DFT results

At the vdW-DF3-opt1 level, BiInSb₂S₃Te₃ (Cm) (ordered, space group Cm, 67% unlike pairs) (remark: doubtful: it includes the strain energy of another functional's geometry) shows an E − E(Pm ordering) of -1.240 meV per atom.
According to r2SCAN, Co₂Nb (P6₃/mmc) (-1.5% [0001] uniaxial strain, lateral dimensions fixed) has a calculated energy gap of 0.00 eV. In experiments on unstrained Co2Nb (MgCu2 type, Fd-3m), the band gap is 0 eV (a metal, no gap).
According to HSE06, Al₃GaPd₄La₂ (P-4m2) (-3.6% [001] uniaxial strain, lateral dimensions fixed) (remark: doubtful) has an E_strain of 12.37 meV per atom.
At the r2SCAN level, La₅SbBi₄ (I4/m) (+2% [001] uniaxial strain, lateral dimensions fixed) shows an average nearest-neighbor distance ⟨dNN⟩ of 3.304 angstrom, a d_min(La–first shell) of 3.291 angstrom and a longest La bond length in the first coordination shell of 3.385 angstrom.
According to PBEsol+DMFT, FeYKCl₆ (P312) has a largest lasting magnetic moment of any d shell in the paramagnetic regime of 3.878 μB and a largest instantaneous d-shell moment m_inst of 3.894 μB.
At the PBEsol level, Ag₂Mn₂AsS₆ (C2/m) (treated as non-magnetic) shows a V/N of 18.4 A^3/atom.
At the PET-OMAD-S (machine-learned potential) level, Sn₂Ge₅Se₇ (R-3m) shows a lowest ω_opt(Γ) (< 0 if imaginary) of -69.78 1/cm.
According to WC, MnMg₃O₄ (Pmmm) has a net magnetization of 0.00 μB per atom.
At the WC level, MoLi₃O₃H₃ (R3) (remark: doubtful: it includes the strain energy of another functional's geometry) shows a formation energy per atom of -1.27 eV/atom.
According to evGW0@r2SCAN, In₂TeSe (P-3m1) has a calculated energy gap of 1.09 eV.
According to r2SCAN+D3(BJ)+SOC, In₃HgSr (I4mm) has a formation energy per atom of -0.48 eV/atom.
According to r2SCAN0, brannerite-type ZnV2O6 (C2/m) (-1.5% biaxial strain in the (010) plane) has a calculated energy gap of 4.53 eV. When unstrained ZnV2O6 (C2/m) is measured, the band gap is 2.09 eV (powder, diffuse reflectance).
According to HSE06, diplatinum silicide (I4/mmm) has a DOS within ~0.2 eV of EF of 0.205 states/eV per atom and an average Fermi velocity of 12.61 10⁵ m/s.
At the HSE06 level, CuPtSr₂ (P6₃/mmc) ((0001) plane strained biaxially by -1.5%) shows a DOS within ~0.2 eV of EF of 0.662 states/eV per atom, an E_strain of 3.353 meV per atom and an average of the two in-plane principal stresses (tension taken as positive) of -1.207 GPa.
According to r2SCAN, Ga₃Sc₅N₈ (Cmmm) has a reciprocal of the direction-averaged inverse hole effective mass of 0.347 m0 and an E − E(P2/m ordering) of 13.89 meV per atom.
According to r2SCAN, Gd2Mn2O7 (C2/m) (on the lattice of Gd2Ti2O7) has a net magnetization of 1.82 μB per atom.
According to LDA, MnP-type NiSi (Pnma) (+4.5% shear strain between [001] and [010]) has a DOS within ~0.2 eV of EF of 0.292 states/eV per atom.
According to PBEsol+DMFT, Pd₂Cr (P2₁/m) ((001) plane strained biaxially by +1.2%) has a largest lasting magnetic moment of any d shell in the paramagnetic regime of 4.079 μB and a largest instantaneous d-shell moment m_inst of 4.209 μB.
According to HSE06, Hf₂Ge (I4/mcm) (under uniaxial strain of -3% in the [110] direction) has an E_strain of 11.41 meV per atom and a stress along the uniaxial loading direction (positive for tension) of -6.408 GPa.
At the BLYP level, FeMn₄ (I4/m) shows a calculated energy gap of 0.00 eV.
At the PBEsol+DMFT level, Sn₅AgCo₄ (P4/mmm) shows a largest lasting magnetic moment of any d shell in the paramagnetic regime of 0.359 μB, a largest instantaneous d-shell moment m_inst of 1.375 μB and an effective mass enhancement of 1.583.
At the r2SCAN level, Heusler InNi₂U shows a unit-cell edge length a of 6.422 angstrom, a density of 11.79 g/cm³, an average nearest-neighbor distance ⟨dNN⟩ of 2.781 angstrom, a d_min(Ni–first shell) of 2.781 angstrom and a longest Ni bond length in the first coordination shell of 2.781 angstrom.
At the HSE06 level, SnCd₆SiNF (F-43m) shows a formation energy per atom of 0.21 eV/atom.
At the r2SCAN level, Cd₃ZnTe₄ (Pm-3m) shows a DOS within ~0.2 eV of EF of 0.505 states/eV per atom.